First-principles data

Within SCAN0, CuGa$_{3}$As$_{2}$Se$_{2}$ (space group P$\bar{4}$m2, #115) (external pressure of 3 GPa) is found to have a calculated band gap of 2.08 eV. K$_{2}$BaMo$_{2}$O$_{8}$ (space group R$\bar{3}$m, #166) was studied in GW (G0W0 from PBEsol), where its calculated band gap equals 6.93 eV. Within DFT-HSE06, VPt$_{3}$ (space group Pm$\bar{3}$m, #221) (+1% [111] uniaxial strain) is found to have a calculated band gap of 0.00 eV. Within DFT-PBEsol, TaVIr6Al4 (space group I4/mmm) is found to have a calculated band gap of 0.00 eV. Within DFT-HSE06, K3Au2I (space group P4/mmm) is found to have a calculated band gap of 0.52 eV. Within DFT-PBEsol, SiO2 (space group I-4) is found to have a calculated band gap of 5.73 eV. Measurements on SiO2 (quartz, P3121) find a band gap of 9.0 eV (approximate). Within optB86b-vdW, MgZr$_{2}$Rh (space group P4mm, #99) (external pressure of 6 GPa) is found to have a calculated band gap of 0.00 eV. ordered ZnSn$_{0.5}$Si$_{0.5}$N$_{2}$ (space group Pm, #6) was studied in SG4, where its calculated band gap equals 0.00 eV. Be$_{4}$Se$_{3}$O (space group P$\bar{4}$3m, #215) was studied in r2SCANh, where its calculated band gap equals 2.64 eV. Within TASK, ordered Mg$_{0.2}$Cd$_{0.2}$Hg$_{0.6}$Se (space group R3m, #160) is found to have a calculated band gap of 0.57 eV. CsLiI2 (space group P4/nmm) (+3% uniaxial strain along [001]) was studied in evGW0@r2SCAN, where its calculated band gap equals 5.76 eV. V$_{2}$In (space group I4/mmm, #139) was studied in PBEsol+DMFT, where its calculated band gap equals 0.00 eV. Within r2SCAN+rVV10, ZrWSe$_{3}$Te (space group P3m1, #156) (remark: doubtful: a label or description may not fit the structure that was computed) is found to have a calculated band gap of 0.00 eV. TaZr$_{2}$CN$_{2}$ (space group Imm2, #44) was studied in DFT-PBEsol, where its calculated band gap equals 0.00 eV. Zn$_{3}$Ge$_{3}$P$_{3}$Sb$_{2}$As (space group Cm, #8) was studied in SG4, where its calculated band gap equals 0.00 eV. RbBiSTe (space group R3m, #160) was studied in GLLB-SC, where its calculated band gap equals 2.60 eV. TaWMo$_{2}$N$_{4}$ (space group Amm2, #38) was studied in optPBE-vdW, where its calculated band gap equals 0.00 eV. Within HSE06+D3(BJ), Hf2Zr2S3Se5 (space group P3m1) (+3% biaxial strain in the (0001) plane) is found to have a calculated band gap of 1.02 eV. Within PBEsol+DMFT, Sr$_{2}$NiCuSb$_{2}$ (space group P$\bar{6}$m2, #187) (under biaxial strain of -2.4% in the (0001) plane) is found to have a calculated band gap of 0.00 eV. Hf3Si (space group Pm-3m) was studied in DFT-HSE06, where its calculated band gap equals 0.00 eV. Within optB88-vdW, ScRbO$_{2}$ (space group P6$_{3}$/mmc, #194) is found to have a calculated band gap of 0.73 eV. Within HSEsol, luzonite-type In$_{0.25}$Ga$_{0.75}$N is found to have a calculated band gap of 2.09 eV. Measurements on In0.25Ga0.75N (alloy, wurtzite, P63mc) find a band gap of 2.71 eV (film, spectroscopic ellipsometry). Rh3ZnGa2 (space group P4/mmm) was studied in DFT-HSE06, where its calculated band gap equals 0.00 eV. tetragonal lithium metaborate was studied in r2SCAN+D3(BJ)-ATM, where its calculated band gap equals 8.14 eV. As measured, LiBO2 (P21/c) has an optical gap of 7.56 eV (vacuum-UV transmission cutoff).